Calculated properties

orthorhombic SO$_{2}$ in Aea2, uniaxially strained by -0.8% along [100] | HSE06+D3 (remark: doubtful: two programs disagree under rev-vdW-DF2) | V/N: 18.9 Å³/atom; vs experiment: unstrained SO2 (Aea2): volume = 18.45 Å³/atom (143 K, diffraction)
orthorhombic ordered Sn$_{0.5}$Si$_{0.5}$O$_{2}$ in Cmmm | DFT-LDA | modulus of rigidity (Hill average): 133.7 GPa | VRH-averaged elastic modulus E: 342.7 GPa | Poisson's ratio ν$_{H}$ in the Hill approximation: 0.282 | longitudinal wave speed c$_{L}$ in a polycrystal: 8.589 km s⁻¹ | polycrystalline transverse sound velocity: 4.736 km s⁻¹
orthorhombic Ti$_{3}$V$_{2}$Cr$_{3}$ in Immm | r²SCAN | computed electronic band gap: 0.00 eV
monoclinic Cu$_{5}$Pb in C2/m | r²SCAN | volumetric mass density: 10.29 g/cc | average nearest-neighbor distance: 2.543 Å | unit-cell parameter a: 8.376 Å | lattice constant b: 3.578 Å | c: 5.918 Å | cell angle beta (conventional cell): 107.1 deg
Mg3MnO4 in Pmmm, -0.8% biaxial strain in the (010) plane | r²SCAN | total magnetic moment per atom: 0.00 μB/atom
YScAu2Si2 in P3m1 | r²SCAN (remark: doubtful: the average over energy may be far from the value at the Fermi level itself, and can even change the other way) | density of electronic states g(E) within roughly 0.2 eV on either side of the Fermi level: 0.465 states/eV per atom
stannite Cu$_{2}$CdSnTe$_{4}$, under biaxial strain of -2.4% in the (110) plane | MACE-MPA-0 (machine-learned potential) | V/N: 30.4 Å³/atom
monoclinic MoVPt$_{2}$Se$_{8}$ in P2/m | GAM (remark: doubtful: it includes the strain energy of another functional's geometry) | formation enthalpy: -0.03 eV/atom
rhombohedral Ca$_{4}$CoSe$_{5}$ in R$\bar{3}$m | HSE | total magnetic moment per atom: 0.30 μB/atom
monoclinic Ca$_{2}$N$_{2}$Cl in C2/c | GGA-PBEsol | formation enthalpy: -1.33 eV/atom
tetragonal Nb$_{3}$Mn in P4/nmm | GGA-PBEsol (remark: not the ground state) | V/N: 15.8 Å³/atom
cubic Au$_{3}$Cu in Pm$\bar{3}$m | GGA-PBEsol (remark: doubtful) | density of electronic states g(E) within roughly 0.2 eV on either side of the Fermi level: 0.325 states/eV per atom
trigonal ordered Mg$_{0.25}$Cd$_{0.75}$S$_{0.25}$Se$_{0.75}$ in P3m1 | GGA-PBEsol | effective mass of electrons: 0.11 m_e
monoclinic Cd$_{3}$Be$_{2}$STe$_{4}$ in Cm | HSE | computed minimum vertical band gap: 1.997 eV | modulus of rigidity (Hill average): 22.76 GPa | VRH-averaged elastic modulus E: 59.09 GPa | Poisson's ratio ν$_{H}$ in the Hill approximation: 0.298 | longitudinal wave speed c$_{L}$ in a polycrystal: 3.821 km s⁻¹ | polycrystalline transverse sound velocity: 2.050 km s⁻¹
NbMoAuAl5 in Pmm2 | PET-OMAD-S (machine-learned potential) | lowest Γ-point phonon frequency excluding acoustic modes (imaginary reported as negative): 86.15 1/cm
rhombohedral Na$_{4}$ZnSb$_{2}$ in R$\bar{3}$m | SOGGA | formation enthalpy: -0.25 eV/atom